With DFT (LDA), we obtain for In4P2AsSb (P3m1) (at 4 GPa) a lowest optical-branch frequency at the BZ center (negative for an imaginary mode) of 23.85 cm-1.

With DFT-r2SCAN, we obtain for K2TlCl3 (Immm) (+0.5% biaxial strain in the (100) plane) a computed minimum direct band gap of 4.396 eV.

Calculations on strontium disulfide (C2/c) with DFT-PBEsol (remark: without LO-TO splitting) yield a top zone-centre optical mode of 440 cm-1. Experiment gives SrS2 (C2/c) a highest zone-centre phonon of 474 cm⁻¹ (nanostructure, Raman).

With DFT-PBEsol, we obtain for ScNbCo4 (F-43m) a lowest optical-branch frequency at the BZ center (negative for an imaginary mode) of 80.29 cm-1.

With SevenNet-l3i5 (machine-learned potential), we obtain for Ba5SrTe2Se4 (C2/m) (remark: without LO-TO splitting) a top zone-centre optical mode of 133 cm-1.

With DFT-r2SCAN, we obtain for LaSn2 (Fd-3m) a V/N of 28.7 Å^3/atom.

Calculations on K2SnGeBr6 (R3) with DFT-r2SCAN (remark: doubtful: this method may have relaxed the cell to another structure than the given one) yield a static relative permittivity of 7.6.

With DFT-PBEsol, we obtain for TiAg2In (F-43m) a formation enthalpy of -0.02 eV atom⁻¹.